DFT results

Al₄PSb₃ (I4̄2m, tetragonal) by r2SCAN+D3(BJ) => calculated band gap 1.38 eV
r-boron nitride by DD-RSH-CAM => calculated band gap 6.45 eV [experiment: optical gap 5.95 eV (3-layer polytype, 8 K, micro-photoluminescence)]
Cu2ZnI4 (I-42m), +2% uniaxial strain along [100] by evGW@r2SCAN => calculated band gap 3.48 eV [experiment: Cu2ZnI4 (I-42m): band gap 3.1 eV (film, optical absorption)]
Pb7Si3C4 (R3m) by DFT-r2SCAN => calculated band gap 0.00 eV
gallium aluminum phosphide (GaAl₂P₃) (I4̄m2, tetragonal), at p = 0.5 GPa by PBE0 => calculated band gap 2.90 eV
Tl₂LaAcSe₂S₂ (P2/m, monoclinic) by r2SCAN+SOC => calculated band gap 2.14 eV
intermetallic HfZnAl₂ (I4/mmm, tetragonal), with the lattice vectors of TaZnAl₂ by DFT-PBEsol => calculated band gap 0.00 eV
intermetallic ZrCoZn (Cmcm, orthorhombic), uniaxial [001] strain of -1.6% by DFT-PBEsol => calculated band gap 0.00 eV